DFT results

crystal; space group; system; functional; remark; result; measured
Zn8AgSe9; R3m; widely separated impurity pair; DFT (LDA); -; "calculated width of the largest electronic gap close to EF 0.872 eV; calculated energy gap between occupied and unoccupied states 0.000 eV"; -
fluorite CaF2; -; Rh-for-Ca substitution (Rh_Ca), on 1 of 8 sublattice sites; DFT-HSE06; doubtful; calculated width of the largest electronic gap close to EF 4.403 eV; undoped CaF2 (Fm-3m): band gap 11.8 eV
Pb5S2SeTe2; C2; As-for-S substitution (As_S) (site 1 of 2), on 1 of 6 sublattice sites; DFT-HSE06; -; "calculated width of the largest electronic gap close to EF 0.701 eV; calculated energy gap between occupied and unoccupied states 0.000 eV"; -
Ca2LaFeO6; R-3; Co-for-Fe substitution (Co_Fe), on 1 of 4 sublattice sites; DFT-HSE06; "not the ground state; doubtful"; calculated width of the largest electronic gap close to EF 1.966 eV; -
InGa3Se3S; -; sheet; HISS; -; "calculated width of the largest electronic gap close to EF 3.050 eV; calculated energy gap between occupied and unoccupied states 3.050 eV"; -
davemaoite (CaSiO3); Pm-3m; Pd-for-Si substitution (Pd_Si), doped with 7.14% palladium; B1WC; doubtful: the cells may differ in a second way, such as a distortion that only some of them made, so their differences needn't come from the stated change; "calculated width of the largest electronic gap close to EF 3.236 eV; calculated energy gap between occupied and unoccupied states 3.236 eV"; -
CaCuW2O8; P-1; P-for-O substitution (P_O) (site 4 of 4), on 1 of 32 sublattice sites; r²SCANh; doubtful; calculated width of the largest electronic gap close to EF 1.435 eV; -
Mo3Se4; R-3; -; DFT-HSE06; -; "calculated width of the largest electronic gap close to EF 1.458 eV; calculated energy gap between occupied and unoccupied states 0.156 eV"; band gap 0 eV (Chevrel phase, a metal, no gap)
Ga8Te3Se5; P3m1; -; DFT (LDA); -; "calculated width of the largest electronic gap close to EF 0.286 eV; calculated energy gap between occupied and unoccupied states 0.286 eV"; -
Cd2ZnSe3; P3m1; In-for-Cd substitution (In_Cd) (site 2 of 2), on 1 of 8 sublattice sites; DFT-HSE06; -; "calculated width of the largest electronic gap close to EF 1.330 eV; calculated energy gap between occupied and unoccupied states 0.000 eV"; undoped Cd2ZnSe3 (alloy, P63mc): band gap 1.99 eV (295 K, photoluminescence)
LaP5; P21/m; Ba substituting for La, 25% Ba; DFT-HSE06; doubtful: the result may owe much to the strain of another method's geometry; "calculated width of the largest electronic gap close to EF 0.281 eV; calculated energy gap between occupied and unoccupied states 0.000 eV"; -
Ba3OS2; P-3m1; neutral interstitial S (S_i), simulation box of 24 atoms; WC; -; "calculated width of the largest electronic gap close to EF 1.928 eV; calculated energy gap between occupied and unoccupied states 1.928 eV"; -